Computed values

FePdAl2 [P4/mmm] by LDA => mean atomic volume 12 Å³ per atom
Nb6Mo [C2/m] by r²SCAN+rVV10 => mean atomic volume 17 Å³ per atom
Mg3ZnS3Te [Pm] by r2SCAN => mean atomic volume 24 Å³ per atom
PdSe2 [Pbca], uniaxial strain ∥ [100]: -2% by PBEsol => mean atomic volume 19 Å³ per atom; vs measured: unstrained PdSe2 (Pbca): volume = 21.20 Å³/atom (diffraction)
CaPt3Al2 [P6/mmm] by PET-OMAD-S (machine-learned potential) => mean atomic volume 17 Å³ per atom
CdPbSeTe [P3m1] by SCAN+rVV10 => mean atomic volume 36 Å³ per atom
RaSrMgMoO6 [F-43m] by r²SCANh => mean atomic volume 13 Å³ per atom
InAl2PAs2 [Imm2], P = 1 GPa by r2SCAN => mean atomic volume 23 Å³ per atom
Sn3Se4Te2 [P3m1], at 3 GPa by r²SCAN+D3(BJ) => mean atomic volume 26 Å³ per atom
TiMo2TaSi4 [Pmm2], uniaxial strain ∥ [010]: -1.5% by PBEsol => mean atomic volume 15 Å³ per atom
SnSe2 [P21] by HSE06 => mean atomic volume 35 Å³ per atom; vs measured: SnSe2 (P-3m1): volume = 25.64 Å³/atom (diffraction)
Ga4Al2BAs7 [R3m] by GFN1-xTB (tight binding) => mean atomic volume 22 Å³ per atom